[DFT (r2SCAN)] La2Pd4Al3Si (P-4m2), +1.6% biaxial strain in the (100) plane (remark: doubtful): density of states N(E) averaged over approximately EF ± 0.2 eV = 0.583 states/eV per atom
[DFT (r2SCAN)] N2 Sc1 Y1 (R-3m, no. 166): relative energy E_rel (reference: C2 ordering) = -7.479 meV/atom
[hybrid DFT (HSE06)] Hf4 N8 Sn1 Zr1 (Amm2, no. 38): computed electronic band gap = 0.98 eV
[hybrid DFT (HSE06)] Ag3 Co2 Ru3 (Amm2, no. 38): density of states N(E) averaged over approximately EF ± 0.2 eV = 0.418 states/eV per atom, spin polarisation in the vicinity of the Fermi level = -22.78 %, maximum local spin moment = 2.183 Bohr magnetons
[DFT (r2SCAN)] B6 N1 Sb5 (Pmm2, no. 25): mass density = 5.914 g/cc, average nearest-neighbor distance = 2.042 Å, cell length a = 3.617 Å, b-axis length = 10.74 Å, c lattice constant = 4.970 Å, average distance from the Sb site to its 4 nearest neighbors = 2.273 Å
[OFR2] Al5 Cu4 Fe1 (P4/mmm, no. 123): V/N = 12.5 Å^3/atom
[revPBE0] ordered AgCd0.5Zn1.5GaS4 (P1, no. 1), P = 8 GPa: computed electronic band gap = 3.80 eV
[PET-MAD-S 1.6 (machine-learned potential)] Ir4 Mg3 Si1 (I4/mmm, no. 139), same cell size and shape as Ir4Zn3Si: single-crystal elastic constant C44 = 130.7 GPa, isotropic Poisson ratio (VRH) = 0.261, longitudinal wave speed cL in a polycrystal = 5.337 km s⁻¹, polycrystalline transverse sound velocity = 3.033 km s⁻¹, Debye temperature (elastic) = 424.0 K
[WC] Ag4 Bi1 Pb1 (F-43m, no. 216): V/N = 21.0 Å^3/atom
[DFT (r2SCAN)] CrCo2PdN (P4/mmm), +1.6% uniaxial strain along [001]: density of states N(E) averaged over approximately EF ± 0.2 eV = 0.728 states/eV per atom, spin polarisation in the vicinity of the Fermi level = -8.62 %, maximum local spin moment = 2.916 Bohr magnetons
[r2SCAN+D3(BJ)] ordered Ge1.5Si1.5C2 (Imm2, no. 44), +2.25% shear deformation between [010] and [100]: R(589 nm) = 18.54 %, refractive index at a wavelength of 589 nm = 2.446, extinction coefficient at 589 nm = 0.369, refractive index at a wavelength of 193 nm = 2.930, extinction coefficient at 193 nm = 2.637
[DFT (r2SCAN)] B1 Ta1 (Cmcm, no. 63): density of states N(E) averaged over approximately EF ± 0.2 eV = 0.197 states/eV per atom, average electron speed at the Fermi level = 6.922 10⁵ m/s
[PET-OMat-S (machine-learned potential)] Co6 Fe2 Lu3 Ni1 (R-3m, no. 166): min. optical phonon freq. at Γ (imag. as negative) = 64.29 1/cm
[DFT (r2SCAN)] linzhiite (FeSi2): density of states N(E) averaged over approximately EF ± 0.2 eV = 0.386 states/eV per atom, average electron speed at the Fermi level = 2.513 10⁵ m/s
[DFT (r2SCAN)] CaCrBr6 (R-3) (remark: doubtful: two programs disagree under PBEsol): cell length a = 6.692 Å
[DFT (r2SCAN)] Ba1 Mg1 S2 (Pmmn, no. 59): V/N = 25.4 Å^3/atom
[MS-B86bl] Mg1 O4 Ti2 (Cmcm, no. 63): density of states N(E) averaged over approximately EF ± 0.4 eV = 0.418 states/eV per atom
[r2SCAN+D3(BJ)] C30H32N2O2 (P-1, no. 2), P = 2 GPa: cell length a = 7.157 Å, c lattice constant = 9.578 Å, mass density = 1.506 g/cc, average nearest-neighbor distance = 1.148 Å, minimum distance from H to its nearest neighbors = 1.079 Å, longest H–X distance (X = first-shell neighbor) = 1.094 Å
[DFT (r2SCAN)] GeSe2 (Pbcn): R(589 nm) = 43.53 %, refractive index at a wavelength of 589 nm = 3.860, extinction coefficient at 589 nm = 1.930, refractive index at a wavelength of 193 nm = 1.340, extinction coefficient at 193 nm = 2.110; vs observed: GeSe2 (phase not stated): refractive index 3.32 (at 589 nm, greatest principal value)
[MACE-MPA-0 (machine-learned potential)] Cd1 Cr1 Pt2 (P4/mmm, no. 123), +1.2% [110] uniaxial strain: V/N = 16.1 Å^3/atom
[rev-vdW-DF2] P1 S2 (P-3m1, no. 164), same cell size and shape as AsS2: Debye temperature (elastic) = 297.0 K
[DFT-PBEsol] Pd12 W1 (Im-3, no. 204): V/N = 15.1 Å^3/atom
[DFT-PBEsol] Ga3 La1 Ru1 (I4mm, no. 107): heat of formation = -0.49 eV/atom
[DFT (r2SCAN)] Ni1 Pt8 (I4/mmm, no. 139): density of states N(E) averaged over approximately EF ± 0.2 eV = 1.316 states/eV per atom, spin polarisation in the vicinity of the Fermi level = -34.38 %, maximum local spin moment = 1.086 Bohr magnetons
[DFT-PBEsol] Ba1 O9 Ti4 (Pmmn, no. 59): CBM effective mass = 2.17 m0
[r2SCAN+D3(BJ)] MgCdS2 (Amm2): hole eff. mass (directional harmonic avg.) = 1.189 m0
[r2SCAN+D3(BJ)] CH3N3O2S (P-1, no. 2): V/N = 11.1 Å^3/atom; vs observed: volume 11.45 Å³/atom (120 K, diffraction)
[PBEsol+DMFT] Hf2NbVN4 (P-1), P-1 order with 80% unlike pairs: computed electronic band gap = 0.00 eV
[PET-MAD-S 1.6+D3(BJ) (machine-learned potential)] C18H18Br2N2O2 (P-1, no. 2) (remark: without LO-TO splitting): highest phonon wavenumber at q = 0 (without LO–TO splitting) = 3430 1/cm
[PET-OMat-S (machine-learned potential)] Ba4Sr3MgGe4 (Pm) (remark: without LO-TO splitting): highest phonon wavenumber at q = 0 (without LO–TO splitting) = 181 1/cm
[HSE06+D3] C6 N12 O16 (P21/c, no. 14), P = 3 GPa: longest N–X distance (X = first-shell neighbor) = 1.398 Å, volume strain εV = -12.89 %
[HISS] Bi2 Ga1 Hf4 Zr2 (Amm2, no. 38): V/N = 22.1 Å^3/atom